We ran r²SCAN on monoclinic Na3BiO4 in P2/c and found that its ∂E_g/∂p is 34.9 meV/GPa, its theoretical band-gap deformation potential dE_g/d ln V is -2.38 eV, its theoretical change in the smallest direct energy gap per unit volumetric strain is -2.78 eV and its inverse volume compressibility is 68.2 GPa.

We ran r2SCAN+U+rVV10 on triclinic C10H26Co3N4O20P4 in P-1 and found that its ∂E_g/∂p is 12.3 meV/GPa, its theoretical band-gap deformation potential dE_g/d ln V is -0.43 eV, its theoretical change in the smallest direct energy gap per unit volumetric strain is -0.41 eV, its d ln μ/d ln V of the magnetic moment μ is 0.00 and its inverse volume compressibility is 35.3 GPa.

When cubic BaSc2O4 in Fd-3m is calculated with r²SCAN, the ∂E_g/∂p is 4.9 meV/GPa, the theoretical band-gap deformation potential dE_g/d ln V is -0.65 eV, the theoretical change in the smallest direct energy gap per unit volumetric strain is -1.67 eV and the inverse volume compressibility is 130 GPa.

We ran r²SCAN on BaEr2Si3O10 in P21/m (remark: 4f levels left out) and found that its ∂E_g/∂p is 53.0 meV/GPa, its theoretical band-gap deformation potential dE_g/d ln V is -5.51 eV, its theoretical change in the smallest direct energy gap per unit volumetric strain is -5.51 eV and its inverse volume compressibility is 104 GPa.

We ran r2SCAN+rVV10 on Ag2TeSe2S in Cc and found that its ∂E_g/∂p is -684 meV/GPa, its theoretical band-gap deformation potential dE_g/d ln V is 11.1 eV and its inverse volume compressibility is 16.2 GPa.

When C12H24MgO2 in P-1 is calculated with r2SCAN+rVV10, the ∂E_g/∂p is 270 meV/GPa, the theoretical band-gap deformation potential dE_g/d ln V is -3.44 eV, the theoretical change in the smallest direct energy gap per unit volumetric strain is -3.12 eV and the inverse volume compressibility is 12.7 GPa.

We ran r2SCAN+rVV10 on orthorhombic BiCdSe2Br in Pnma and found that its ∂E_g/∂p is 41.6 meV/GPa, its theoretical band-gap deformation potential dE_g/d ln V is -1.70 eV, its theoretical change in the smallest direct energy gap per unit volumetric strain is -1.70 eV and its inverse volume compressibility is 40.8 GPa.

When Rb2TeBr6 (Fm-3m) is measured, the bulk modulus is 15.2 GPa (by x-ray diffraction under pressure, on a powder). We ran r2SCAN+rVV10 on cubic rubidium hexabromotellurate and found that its ∂E_g/∂p is -133 meV/GPa, its theoretical band-gap deformation potential dE_g/d ln V is 2.23 eV, its theoretical change in the smallest direct energy gap per unit volumetric strain is 1.22 eV and its inverse volume compressibility is 16.8 GPa.

When Mg2InSbN4 in Pmn21 is calculated with r²SCAN, the ∂E_g/∂p is 32.9 meV/GPa, the theoretical band-gap deformation potential dE_g/d ln V is -4.31 eV, the theoretical change in the smallest direct energy gap per unit volumetric strain is -4.31 eV and the inverse volume compressibility is 131 GPa.

Measurements on Ni2SiO4 (Fd-3m) find a bulk modulus of 227 GPa (spinel, K' fixed at 4). When γ-nickel orthosilicate is calculated with r2SCAN+U, the ∂E_g/∂p is 7.0 meV/GPa, the theoretical band-gap deformation potential dE_g/d ln V is -1.57 eV, the theoretical change in the smallest direct energy gap per unit volumetric strain is -1.47 eV, the d ln μ/d ln V of the magnetic moment μ is 0.04 and the inverse volume compressibility is 225 GPa.

We ran r2SCAN+U on 6H-Ba3Cr2MoO9 and found that its ∂E_g/∂p is -17.6 meV/GPa, its theoretical band-gap deformation potential dE_g/d ln V is 2.46 eV, its theoretical change in the smallest direct energy gap per unit volumetric strain is 2.25 eV, its d ln μ/d ln V of the magnetic moment μ is 0.28 and its inverse volume compressibility is 140 GPa.

We ran r²SCAN on tetragonal Ba2ScHO3 in I4mm and found that its ∂E_g/∂p is -25.3 meV/GPa, its theoretical band-gap deformation potential dE_g/d ln V is 2.02 eV, its theoretical change in the smallest direct energy gap per unit volumetric strain is 1.57 eV and its inverse volume compressibility is 79.8 GPa.

When clinopyroxene CaCoGe2O6 is calculated with r2SCAN+U, the ∂E_g/∂p is -8.7 meV/GPa, the theoretical band-gap deformation potential dE_g/d ln V is 0.91 eV, the theoretical change in the smallest direct energy gap per unit volumetric strain is 0.91 eV, the d ln μ/d ln V of the magnetic moment μ is 0.01 and the inverse volume compressibility is 105 GPa.

When monoclinic strontium metatantalate (SrTa2O6) in C2/m is calculated with r²SCAN, the ∂E_g/∂p is 1.2 meV/GPa, the theoretical band-gap deformation potential dE_g/d ln V is -0.11 eV, the theoretical change in the smallest direct energy gap per unit volumetric strain is -0.11 eV and the inverse volume compressibility is 96.9 GPa.

When monoclinic Cs2CrCl5·4H2O in C2/c is calculated with r2SCAN+U, the ∂E_g/∂p is 60.1 meV/GPa, the theoretical band-gap deformation potential dE_g/d ln V is -0.84 eV, the theoretical change in the smallest direct energy gap per unit volumetric strain is -0.44 eV, the d ln μ/d ln V of the magnetic moment μ is 0.01 and the inverse volume compressibility is 14.0 GPa.

When trigonal RbKZn2Sb2 in P-3m1 is calculated with r2SCAN+rVV10, the ∂E_g/∂p is 129 meV/GPa, the theoretical band-gap deformation potential dE_g/d ln V is -3.37 eV, the theoretical change in the smallest direct energy gap per unit volumetric strain is -3.37 eV and the inverse volume compressibility is 26.0 GPa.